Simulation summary

SCAN predicts that ZnSiN₂ (P3m1, No. 156) has an electron effective mass m* of 0.26 m_0. r²SCAN predicts that La₂Se₂S (P3̄m1, No. 164) has a harmonic average of the effective mass of holes over crystal directions of 0.428 m_0. GW (G₀W₀@PBEsol) predicts that 2H-GeC has a theoretical minimum direct energy gap of 3.849 eV. PBE0@PBE gives antifluorite Li₂Te a theoretical bandgap energy of 3.8 eV. PET-MAD-S 1.6 (machine-learned potential) predicts that calcite CaCO₃ (R3̄c, No. 167) has an atomic volume of 12 A^3/atom. Experimentally, it has a volume of 12.20 Å³/atom (diffraction). PBE predicts that TiRhAl₂ (P4/mmm, No. 123) has an atomic volume of 15 A^3/atom. SevenNet-0 (machine-learned potential) gives AlSb (F-43m) (-3% uniaxial strain along [110]) an atomic volume of 30 A^3/atom. In experiments on unstrained AlSb (F-43m), the volume is 28.86 Å³/atom (diffraction). GW (G₀W₀@PBEsol) predicts that B3 BeS has a theoretical bandgap energy of 4.3 eV. In experiments on it, the band gap is 5.5 eV. PET-OMAD-S (machine-learned potential) gives CuTlSe2 (I-42d) a K0 of 55 GPa. PET-MAD-S 1.6 (machine-learned potential) predicts that CdPbSe₂ (P4̄m2, No. 115) has an E_form of -0.6 eV atom⁻¹. r²SCAN predicts that MoTiC2 (R-3m) (on the lattice of MoVC2) has a nearest-neighbor distance averaged over all atoms of 2.124 Å and a mean distance d_avg of the 6 nearest atoms from the Ti site of 2.117 Å. PBEsol gives beta-cristobalite SiO2 (I-42d) (-1% biaxial strain in the (001) plane) a harmonic average of the effective mass of holes over crystal directions of 3.522 m_0, an energy difference ΔE with respect to the unstrained lattice of 0.677 meV per atom and an average of the two in-plane principal stresses (tension taken as positive) of -0.399 GPa. PBE gives B2 ScAg (Pm-3m) a K0 of 81 GPa. PBEsol gives IrRh₃Al₄ (Im3̄m, No. 229) a K0 of 222 GPa. PBEsol predicts that KAgCl₂ (P4/mmm, No. 123) has a theoretical bandgap energy of 1.3 eV. HSE06@PBE gives CaAgTeF (P4/nmm, No. 129) a theoretical bandgap energy of 2.3 eV. revPBE gives NbWC (P4/nmm, No. 129) an atomic volume of 13 A^3/atom. LDA gives CuS (P6₃/mmc, No. 194) an atomic volume of 14 A^3/atom. Experiment gives CuS (Cmcm) a volume of 16.71 Å³/atom (8 K, diffraction). PBEsol predicts that AlB2-type TiB2 (P6/mmm) has an atomic volume of 8 A^3/atom. In the lab, it shows a volume of 8.55 Å³/atom (diffraction). PET-OMat-S+D3(BJ) (machine-learned potential) gives Ge₃Si (P3m1, No. 156) (under biaxial strain of -1.5% in the (0001) plane) an energy difference ΔE with respect to the unstrained lattice of 5.584 meV per atom and an average of the two in-plane principal stresses (tension taken as positive) of -2.768 GPa. PBEsol predicts that 3R-LaCuO₂ (remark: doubtful) has an isotropically averaged linear thermal expansion coefficient (TEC) at 300 K of 2.575 ×10⁻⁶ K⁻¹. PBE gives IrRhAl₂ (P4/mmm, No. 123) (2/2 superlattice) (remark: doubtful) a DOS within ~0.4 eV of EF of 0.260 states/eV per atom. revPBE predicts that antifluorite Mg2Sn (Fm-3m) (at 2 GPa) (remark: without LO-TO splitting) has a highest Γ-point phonon frequency of 243 cm^-1. As measured, Mg2Sn (antifluorite, Fm-3m) at ambient pressure has a highest zone-centre phonon of 221 cm⁻¹ (ceramic, 300 K, Raman spectroscopy). PBEsol gives ScAlN₂ (P4/nmm, No. 129) a softest optical mode frequency at q = 0 (negative if unstable) of 169.0 cm^-1.